{"compound": "CaFeSi2O6", "space_group": "C2/c", "system": "no spin", "method": "PBEsol+U", "remark": "doubtful: it includes the strain energy of another functional's geometry", "E − EFM (reference started ferromagnetic) [meV per Fe atom]": 1385}
{"compound": "MoSiGe", "space_group": "P3212", "system": "+0.75% biaxial strain in the (11-20) plane", "method": "PET-MAD-S 1.6 (machine-learned potential)", "strain energy per atom [meV per atom]": 1.928, "average in-plane stress (tensile positive) [GPa]": 2.957}
{"compound": "KIn3I4", "space_group": "Cmmm", "method": "SevenNet-0 (machine-learned potential)", "polycrystalline shear modulus in the Voigt-Reuss-Hill approximation [GPa]": 2.81, "Hill-averaged Young's modulus [GPa]": 7.94, "polycrystalline Poisson's ratio ν (Hill average)": 0.412, "longitudinal acoustic velocity (polycrystalline average) [km/s]": 2.171, "S-wave velocity of the polycrystalline material [km/s]": 0.842, "Debye characteristic temperature from elastic data [K]": 78.95}
{"compound": "Mg4GaPb", "space_group": "R-3m", "method": "DFT (PBEsol)", "density of states within about 0.4 eV of the Fermi energy [states/eV per atom]": 0.357, "energy per atom referenced to the P4/mmm atomic arrangement [meV per atom]": -1.404}
{"compound": "Fe2CrCSn", "space_group": "P4/mmm", "system": "+2% biaxial strain in (001), no Poisson relaxation", "method": "DFT (PBEsol)", "average nearest-neighbor distance [Å]": 2.107, "smallest first-neighbour distance of chromium [Å]": 1.936, "largest Cr–ligand distance in the first coordination shell [Å]": 1.936}
{"compound": "chalcopyrite silver aluminum selenide", "method": "AM05", "volume per atom [Å3/atom]": 24.3, "experimental value": "volume = 23.83 Å³/atom (diffraction)"}
{"compound": "Li3NbO8", "space_group": "I-42m", "method": "r2SCAN meta-GGA", "volume per atom [Å3/atom]": 10.5}
{"compound": "Ta3Nb4Ru6", "space_group": "R-3m", "method": "PET-OMat-S (machine-learned potential)", "single-crystal elastic constant C44 [GPa]": 52.34, "polycrystalline Poisson's ratio ν (Hill average)": 0.358, "longitudinal acoustic velocity (polycrystalline average) [km/s]": 5.174, "S-wave velocity of the polycrystalline material [km/s]": 2.436, "Debye characteristic temperature from elastic data [K]": 321.0}